Computed values

| Crystal | Space group | Case | Functional | Remark | Computed energy band gap [eV] | measured |
|---|---|---|---|---|---|---|
| trigonal C2Cd2TaTi3 | P3m1, trigonal | - | PBEsol | - | 0.00 | - |
| cubic GeHfO3 | Pm-3m, cubic | - | HSEsol | - | 2.58 | - |
| Be2HgZn2Se5 | R3m | -0.75% uniaxial strain along [11-20] | r²SCAN | - | 1.00 | - |
| orthorhombic AgAu2Cd2MgY3 | Amm2, orthorhombic | Amm2 ordered phase, 33% dissimilar pairs | HISS | - | 0.00 | - |
| hexagonal S8TaW3 | P-6m2, hexagonal | - | HSE06+D3(BJ) | - | 0.00 | - |
| orthorhombic BaIr | Pnma, orthorhombic | - | r²SCAN | - | 0.00 | - |
| hexagonal GeNiV | P-6m2, hexagonal | strained +4.5% in shear between [0001] and [1-100] | SCAN | - | 0.00 | - |
| rhombohedral HfI2O | R3m, rhombohedral | external pressure of 0.5 GPa | vdW-DF3-opt2 | - | 1.03 | - |
| monoclinic STe3Zr2 | Pm, monoclinic | - | HSE06 | - | 0.00 | - |
| orthorhombic Ta2O5 (tantala) | Cmmm, orthorhombic | strained +3.6% in shear between [001] and [100] | optB88-vdW | - | 2.24 | unstrained Ta2O5 (phase not stated): band gap = 3.9 eV |
| orthorhombic HfK2Se4Sn | Cmmm, orthorhombic | P2/m ordered phase, 62% dissimilar pairs | HSE06 | - | 1.05 | - |
| tetragonal Ca3O7Ti2 | I4/mmm, tetragonal | - | HSE06 | - | 3.40 | Ca3O7Ti2 (Cmc21): band gap = 3.94 eV (single crystal, 300 K, optical absorption) |
| orthorhombic AgCuHfRb2Te4 | C222, orthorhombic | external pressure of 2 GPa | SCAN0 | - | 2.73 | - |
| monoclinic C3Ge4Si5 | Cm, monoclinic | external pressure of 4 GPa | HSE06 | - | 0.00 | - |
| monoclinic S8SnV2W | P2/m, monoclinic | - | PBEsol+DMFT | - | 0.00 | - |
| trigonal GaIn2SSe2 | P3m1, trigonal | - | HSE06+D3(BJ) | - | 1.37 | - |
| triclinic AgHg2InS2Se2 | P1, triclinic | - | HSE06 | - | 0.67 | - |
| rhombohedral CoHfSi | R-3m, rhombohedral | - | HSE06 | - | 0.00 | - |
| antiperovskite Ba3OSn | Pm-3m, cubic | - | SCAN+rVV10 | - | 0.00 | - |
| tetragonal PdRu3Zr8 | P4/mmm, tetragonal | at the lattice parameters of Ti8Ru3Pd | HSE03 | - | 0.00 | - |
| monoclinic CaO8Sb2Sn | C2/m, monoclinic | at the lattice parameters of CaSnAs2O8 | SCAN | - | 1.81 | - |
| wurtzite magnesium telluride | P6_3mc, hexagonal | - | r²SCAN0 | - | 4.41 | band gap = 3.49 eV (β, wurtzite, direct) |
| tetragonal As2Mg4PRb | P4/mmm, tetragonal | at the lattice parameters of CsMg4PAs2 | DD-r²SCANH | - | 2.27 | - |
| tetragonal S2Se2SnZr | P-4, tetragonal | external pressure of 1.5 GPa | HSE06@PBE | - | 1.96 | - |
| YTiPt2 | P4/mmm | - | PBEsol+DMFT | - | 0.00 | - |
| orthorhombic Pd5V | Cmmm, orthorhombic | (100) in-plane biaxial strain of -2.4% | PBEsol+DMFT | - | 0.00 | - |
| orthorhombic TlPbI3 (thallium lead iodide) | Cmcm, orthorhombic | (001) in-plane biaxial strain of +1.2% | LAK | - | 2.61 | unstrained TlPbI3 (Cmcm): band gap = 2.25 eV (single crystal) |
| Au2PBi | I-42d | - | HSE06 | - | 0.00 | - |
| rhombohedral BiLaO6Zn2 | R-3, rhombohedral | strained +3.6% in shear between [11-20] and [1-100] | HSE06 | - | 3.40 | - |
| orthorhombic Mg2N4PV | Fmm2, orthorhombic | - | vdW-DF-C09 | - | 0.00 | - |
| monoclinic Al5As2BNP3 | Pm, monoclinic | (100) in-plane biaxial strain of +2% | PBEsol | doubtful: the gap is so narrow that the bands may be crossed or inverted | 0.05 | - |
| tetragonal CoFeHf2 | P4/mmm, tetragonal | - | SCAN | - | 0.00 | - |